Calculated properties

crystal  symmetry  case  method  remark  result  lab value
half-Heusler FeNbSb  -  -  PBE0  -  theoretical minimum direct energy gap 2.84 eV  -
spinel Cr2CdS4  -  -  r²SCANh  -  a 10.278 angstrom  a = 10.19 Å (spinel)
Hf-Au compound HfAu3  Pmmn, orthorhombic  -  LDA  -  a 4.747 angstrom; unit-cell edge length b 5.955 angstrom; lattice parameter c 4.846 angstrom  -
rock-salt BaO  Fm-3m  on the r2SCAN structure  evGW0  -  theoretical minimum direct energy gap 4.06 eV  smallest direct gap 3.98 eV (NaCl type, single crystal, 2 K, direct gap at X point)
beta-GaNi  -  -  HSE06+D3  -  heat of formation -0.55 eV/atom  formation enthalpy -89.81 kJ/mol (powder, 298 K, direct synthesis calorimetry)
hexagonal MnLuO3  P63cm, hexagonal  -  r²SCAN+D3  -  heat of formation -3.06 eV/atom  -
neodymium telluride (Nd2Te3)  Pnma, orthorhombic  lattice parameters and atomic positions from r2SCAN+rVV10  DD-RSH-CAM  4f levels left out  theoretical bandgap energy 0.34 eV  Nd2Te3 (phase not stated): band gap 0.8 eV
zinc-blende BAs  -  -  PBEsol, harmonic, on the crystal relaxed again in that  without LO-TO splitting  ω_max(Γ) 690 cm-1  highest zone-centre phonon 697.7 cm⁻¹ (zinc blende, single crystal, Raman spectroscopy)
hedenbergite (FeCaSi2O6)  -  -  LDA  -  heat of formation -2.80 eV/atom  formation enthalpy -2839.9 kJ/mol, or -2.9434 eV/atom (hedenbergite, 298.15 K)
åkermanite (MgCa2Si2O7)  -  -  r²SCANh  -  single-crystal elastic constant C33 167 GPa; single-crystal elastic constant C44 29.1 GPa; single-crystal elastic constant C66 64.8 GPa  C33 151 GPa (295 K, piezoelectric resonance), C44 30 GPa (295 K, piezoelectric resonance), C66 54 GPa (295 K, piezoelectric resonance)
β-Na2S2  -  -  B3LYP  -  a 4.515 angstrom; lattice parameter c 10.446 angstrom  a = 4.494, c = 10.228 Å (β, Li2O2 type, X-ray diffraction)
CsBa2SnS4Cl  P21/c  -  r²SCAN0  -  a 10.009 angstrom; unit-cell edge length b 8.879 angstrom; lattice parameter c 12.644 angstrom; unit-cell angle β 90.87 °  -
Cr3Ir  Pm-3n  -  HSEsol  -  heat of formation 0.10 eV/atom  -
bcc Nb  -  -  PBE  -  net spin moment 0.00 μB/atom  -
Heusler GaFeCo2  -  -  r²SCAN+D3  -  heat of formation -0.27 eV/atom  formation enthalpy -103.2 kJ/mol, or -0.2674 eV/atom (powder, 298 K, high-temperature direct synthesis calorimetry)
AuTeI  P21/c, monoclinic  -  revPBE+D3  -  volume 29.9 Å³/atom  volume 32.36 Å³/atom (diffraction)
Magnéli phase Ti4O7  -  -  r²SCAN+D4  -  a 5.579 angstrom; unit-cell edge length b 6.904 angstrom; lattice parameter c 7.092 angstrom; interaxial angle alpha 64.19 °; unit-cell angle β 71.15 °; unit-cell parameter γ 74.94 °  a = 5.593 Å (X-ray diffraction, on the paper's own axes)
CsCl-type AlFe  -  -  revPBE  in the listed cell's axes, as a mean over any domains of the calculated P4/mmm structure  single-crystal elastic constant C11 228 GPa; single-crystal elastic constant C12 96.5 GPa; single-crystal elastic constant C13 96.5 GPa; single-crystal elastic constant C33 228 GPa; single-crystal elastic constant C44 128 GPa; single-crystal elastic constant C66 128 GPa  -
D022 TaAl3  I4/mmm  -  r²SCAN-L  -  heat of formation -0.35 eV/atom  formation enthalpy -26.1 kcal/mol (298 K)
antiferroelectric KCN  -  -  SCAN  -  a 4.176 angstrom; unit-cell edge length b 6.033 angstrom; lattice parameter c 5.275 angstrom  a = 4.2 Å (neutron diffraction, on the paper's own axes)
NaCl-type DyAs  -  -  r²SCAN+D3  4f levels left out  theoretical bandgap energy 0.00 eV  -
tenorite (CuO)  -  -  PBEsol  -  net spin moment 0.00 μB/atom  -
tetragonal InAgS2  -  -  B3LYP  -  theoretical minimum direct energy gap 1.69 eV  band gap 1.87 eV (chalcopyrite, direct)
FeOCl  Pmmn, orthorhombic  -  HSE06  in its own antiferromagnetic order  net spin moment 0.00 μB/atom  -